Task: estimate the PBEsol result for hexagonal Hf<sub>6</sub>NiSb<sub>2</sub> in #189.
Answer: lattice constant a 7.622 Å and lattice constant c 3.573 Å
When it is measured, a = 7.64, c = 3.641 Å (polycrystal, powder XRD).